formula; symmetry; case; theory; remark; bulk modulus [GPa]; observed
ordered GeS₀.₂₅Se₀.₇₅; Cmmm, #65; -; PET-OMat-S (machine-learned potential); -; 54; -
La2FeGaC; P4/mmm; -; PET-OMat-S (machine-learned potential); -; 81; -
W-Ru compound W₂Ru; P3̄m1, #164; constrained to the V₂Ru lattice; GGA-PBEsol; -; 574; -
KTO (KTaO₃); Cmmm, #65; -; SevenNet-0+D3(BJ) (machine-learned potential); -; 131; KTaO3 (cubic perovskite, Pm-3m): bulk modulus 235 GPa (adiabatic)
Ta-Pd-Al-In compound Ta₂Pd₂AlIn; P4̄m2, #115; -; DFT-LDA; -; 172; -
Co2ZnGa; I4/mmm; -; GGA-PBEsol; -; 163; -
RuAlO4; P21/c; -; MACE-MPA-0 (machine-learned potential); -; 176; -
Nb-Co-Pt compound NbCo₄Pt; F4̄3m, #216; -; PET-OMat-S (machine-learned potential); -; 193; -
silver antimony telluride (AgSbTe₂); Cmmm, #65; constrained to the AuSbTe₂ lattice; r²SCAN; -; 65; AgSbTe2 (rocksalt (B1), disordered Ag/Sb, Fm-3m): bulk modulus 45 GPa (powder, 300 K, high-pressure X-ray diffraction)
chalcopyrite copper indium telluride; -; -; GGA-PBEsol; -; 51; bulk modulus 36 GPa
Cr2TiVN4; Cm; -; PET-OMat-S (machine-learned potential); -; 250; -
Ti-Co-Cu compound Ti₃Co₂Cu; P4/mmm, #123; -; EAM (force field); -; 123; -
tungsten molybdenum niobium selenide WMo₂NbSe₈; P3m1, #156; -; rVV10; -; 49; -
copper aluminum gallium telluride CuAlGaTe₄; P222, #16; -; SevenNet-0 (machine-learned potential); -; 31; -
Zr3PtPdNiAl3; P-62c; -; MACE-MPA-0 (machine-learned potential); -; 134; -
BaGe₃O₄; P6̄2c, #190; constrained to the BaSn₃O₄ lattice; MACE-MPA-0 (machine-learned potential); -; 20; -
Ta-Au-Ni compound Ta₂Au₉Ni; P4/mmm, #123; -; SevenNet-0 (machine-learned potential); -; 157; -
CoSi; P213; on the lattice of VSi; PET-OMAD-S (machine-learned potential); -; 42; unstrained CoSi (P213): bulk modulus 207 GPa
V5ReFe4; P4/mmm; -; r²SCAN; doubtful; 141; -
scandium antimonide (ScSb); P6₃/mmc, #194; -; GGA-PBEsol; -; 71; ScSb (Fm-3m): bulk modulus 58 GPa (powder, synchrotron X-ray diffraction under pressure)
cadmium bromide CdBr₃; C2, #5; -; r²SCAN; doubtful: it relaxed to a cell whose proportions differ from the given one's by over 8%; 6; -
ordered Sn₀.₅Ge₁.₅C₃; I4̄m2, #119; -; PET-OMAD-S (machine-learned potential); -; 176; -
Zr3Ni3Ge2Si; P-62m; -; GGA-PBEsol; -; 169; -
SrGeF; R3̄m, #166; -; r²SCAN; -; 62; -
TaGe2; P6222; -; HISS; -; 179; -
Hf₅C₄O; R3̄m, #166; constrained to the Ti₅C₄O lattice; GGA-PBEsol; -; 521; -
cadmium tin chloride CdSnCl₆; R3̄, #148; -; GGA-PBEsol; -; 26; -
Cr-Cu-Al-In compound Cr₂Cu₄Al₅In₃; C2, #5; -; PET-OMat-S (machine-learned potential); -; 85; -
Mo-Ag-Cu-Al compound Mo₂Ag₂CuAl₃; P4mm, #99; -; r²SCAN; -; 152; -
Rb₂TeO₂F₄; I4/m, #87; -; HSE; -; 12; -
HT-TiPtGe; Pnma, #62; -; PET-OMat-S (machine-learned potential); -; 168; -
Fe-Co-Ni compound Fe₅Co₃Ni₆; Cm, #8; -; PET-OMat-S (machine-learned potential); -; 147; -